Calculated properties

At the HSE level, Ni2PbTeO6 (space group Cmcm) shows a theoretical band-gap energy of 3.93 eV.
At the r²SCAN+rVV10 level, Mn2SbI (space group P4mm) shows a theoretical band-gap energy of 0.54 eV.
At the HSE level, Nb2CuNaS4 (space group P3m1) shows a theoretical band-gap energy of 0.54 eV.
At the r²SCAN level, BiPd (space group P6_3/mmc) shows a theoretical band-gap energy of 0.00 eV. Measurements on BiPd (orthorhombic, Cmc21) find a band gap of 0 eV (a metal, no gap).
According to r²SCAN, OsRhS3 (space group R32) has a theoretical band-gap energy of 0.18 eV.
At the PBE+U level, Ac2MnNiO6 (space group R-3) shows a theoretical band-gap energy of 1.23 eV.
At the HSE06 with spin-orbit coupling level, K2PtBr6 (space group I4/m) shows a theoretical band-gap energy of 2.27 eV.
According to HSE, CdCaNa2Sb2 (space group Pmc2_1) has a theoretical band-gap energy of 0.94 eV.
According to HSE, BiY3S6 (space group Pm) has a theoretical band-gap energy of 2.62 eV.
At the r²SCAN+rVV10 level, CrCaCl6 (space group R3) shows a theoretical band-gap energy of 0.00 eV.
At the r²SCAN level, YH3 (space group P63cm) shows a theoretical band-gap energy of 0.14 eV. Experiment gives YH3 (P63cm) an optical gap of 2.66 eV (at room temperature, by optical transmission, on an epitaxial film).
According to HSE, cobalt(II) chloride (CoCl2) (space group Fm-3m) has a theoretical band-gap energy of 3.52 eV. In the lab, CoCl2 (R-3m) shows an optical gap of 3.35 eV (single crystal, charge-transfer absorption edge).
According to r²SCAN, BeNaH3 (space group Pnma) has a theoretical band-gap energy of 4.47 eV.
At the r²SCAN+rVV10 level, PtNa2O2 (space group Immm) shows a theoretical band-gap energy of 1.99 eV.
According to DD-r²SCANH with spin-orbit coupling, YCuSe2 (space group P3m1) has a theoretical band-gap energy of 1.99 eV.
According to GGA-PBE, Li2Hg2O2BrCl (space group Pmma) has a theoretical band-gap energy of 1.48 eV.
According to GGA-PBE, InRhMg (space group Pmmm) has a theoretical band-gap energy of 0.00 eV.
At the HSE level, TiSbI3Cl4 (space group R-3) shows a theoretical band-gap energy of 2.34 eV.
At the HSE level, Ba2TiGe2 (space group Ibam) shows a theoretical band-gap energy of 0.00 eV.
According to GGA-PBE, LuAlB2O6 (space group R-3) has a theoretical band-gap energy of 5.81 eV.
According to r²SCAN+U, AuFeBiLaO6 (space group Pc) has a theoretical band-gap energy of 1.51 eV.
At the r²SCAN level, K2HP3O9 (space group P1) shows a theoretical band-gap energy of 5.64 eV.
At the r²SCAN level, VCdF4 (space group P2_1/c) shows a theoretical band-gap energy of 0.00 eV.
According to HSE, Mg6WMoO12 (space group R-3) has a theoretical band-gap energy of 4.05 eV.